crystal  symmetry  case  method  remark  result  observed
Ti2Ge  I4/mcm  -  DFT (r2SCAN)  -  magnetic moment per atom 0.00 μ_B/atom  -
Ba3Mg4Sn4  Immm  -  DFT (r2SCAN)  -  shear modulus of elasticity 31 GPa; Young modulus 73 GPa  -
CsCu2VSe4  Ama2  (010) surface  DFT (r2SCAN)  -  surface energy per unit area 0.13 J m-2  -
PtSnS  Pca21  -  r2SCAN, Reuss's bound at 300 K  -  r2SCAN Reuss-averaged bulk modulus at room temperature 121.3 GPa  -
Zn2SnSiP4  I-4  point defect Ga_i  the study of a defect (r2SCAN, against HSE06's band edges)  -  defect formation energy at mid-gap under the most favorable growth conditions 3.44 eV; interstitial E_f at EF = Eg/2 (elemental chemical potential) 2.86 eV  -
La2Sc2O5  Imma  (010) surface  DFT (r2SCAN)  -  non-dissociative CH4 adsorption energy with the r2SCAN functional -0.22 eV  -
SrNiGe  Pnma  (001) surface, treated as non-magnetic  DFT (r2SCAN)  -  surface energy per unit area 0.64 J m-2  -
Au2Sb3  R-3m  (0001) surface  r2SCAN+D4  -  surface energy per unit area 0.55 J m-2  -
Ba24MnSn7O40  I-4  -  DFT (r2SCAN)  -  bulk modulus B0 47 GPa  -
NaNdO2  R-3m  -  DFT (r2SCAN)  4f moments left out  magnetic moment per atom 0.00 μ_B/atom  -
chalcopyrite BeSiAs2  -  -  DFT (r2SCAN)  -  computed Eg^dir 1.34 eV  -
Ru5Si3  Pbam  -  DFT (PBEsol)  -  bulk modulus B0 276 GPa  -
Ru2VGe  Fm-3m  (331) surface  DFT (r2SCAN)  -  surface energy per unit area 2.08 J m-2  -
CaCu2O2  I41/amd  -  a hybrid's calculation of manganese's light (HSE06 ΔSCF on r2SCAN+U's structure, scaled to measurement)  -  Mn²⁺ emission energy 1.547 eV  -
BeGeN2  Pna21  interstitial Li  the study of a defect (r2SCAN, against HSE06's band edges)  -  defect formation energy at mid-gap under the most favorable growth conditions 2.01 eV; interstitial E_f at EF = Eg/2 (elemental chemical potential) 1.31 eV  -
β-thulium pyrosilicate  -  -  DFT (r2SCAN)  -  formation energy from the elements -3.56 eV per atom  -
RbSc3Se4  P63/mmc  -  r2SCAN+rVV10  -  formation energy from the elements -1.85 eV per atom  -
FeNi2  Immm  (110) surface  RPBE  -  O adsorption energy (RPBE) 0.037 eV  -
MgO  F-43m  -  DFT (r2SCAN)  -  calculated density 2.82 g cm⁻³; E_compound − E_competing phases 151 meV per atom; cohesive energy of the solid 5.10 eV per atom  MgO (Fm-3m): cohesive energy 1000 kJ/mol; MgO (rock salt, Fm-3m): density 3.579 g/cm³ (293 K, bulk density)
RbYTe2  P63/mmc  -  r2SCAN+rVV10  -  formation energy from the elements -1.66 eV per atom  -
Sn3Ge  P-4m2  (102) surface  r2SCAN+rVV10  -  surface energy per unit area 0.84 J m-2  -
Sr2NbO4  Cmce  -  DFT (r2SCAN)  -  calculated density 5.39 g cm⁻³; E_compound − E_competing phases 28 meV per atom; cohesive energy of the solid 6.10 eV per atom; N(EF) 0.24 per eV per atom  -
Hg2Cd3SeS4  I-4m2  -  hybrid DFT (HSE06)  -  computed band-gap energy 1.04 eV  -
CsMgBr3  P63/mmc  (10-10) surface  r2SCAN+rVV10  -  surface energy per unit area 0.19 J m-2  -